Compound	Symmetry	Case	Method	Result	experiment
monoclinic Sn4S5Se3	Cm, monoclinic	-	PET-OMat-S (machine-learned potential)	G_VRH 24.28 GPa; VRH-averaged elastic modulus E 59.00 GPa; ν_H 0.215; polycrystalline longitudinal sound velocity 3.766 km s⁻¹; transverse sound velocity v_t of the polycrystalline aggregate 2.269 km s⁻¹; Debye temperature Θ_D from the average sound velocity 253.5 K	-
FeWS3Se	P3m1	-	rev-vdW-DF2	total magnetic moment per atom 0.29 Bohr magnetons per atom	-
rhombohedral Al2PAs	R3m, rhombohedral	under biaxial strain of -2.4% in the (0001) plane	HSE06@PBE	calculated smallest valence-to-conduction band gap at the same k-point 2.877 eV	-
β-CuSe	-	uniaxial [001] strain of +2.25%	MS2	near-Fermi-level density of states (DOS, window half-width ≈ 0.4 eV) 0.346 states/eV per atom	-
rhombohedral FeCo	R-3m, rhombohedral	-	PBEsol	total magnetic moment per atom 1.93 Bohr magnetons per atom	FeCo (CsCl type (B2), Pm-3m): saturation moment per atom 2.35 μB (atomically ordered)
chalcopyrite GaCuSe2	I-42d, tetragonal	uniaxial [110] strain of -1%	PBEsol	average volume per atom 21.4 Å³/atom	unstrained GaCuSe2 (I-42d): volume 21.76 Å³/atom (293 K, diffraction)
monoclinic Al3Ga2Sb5	Cm, monoclinic	-	HSE06@PBE	calculated band-gap energy 1.19 eV	-
orthorhombic ScAgOSe	Pmm2, orthorhombic	-	PBE+D3(BJ)	volumetric mass density 3.966 g/cc; mean nearest-neighbor separation 2.227 angstrom; unit-cell parameter a 3.177 angstrom; cell length b 4.913 angstrom; lattice parameter c 6.646 angstrom; average distance from the Sc site to its 2 nearest neighbors 1.895 angstrom	-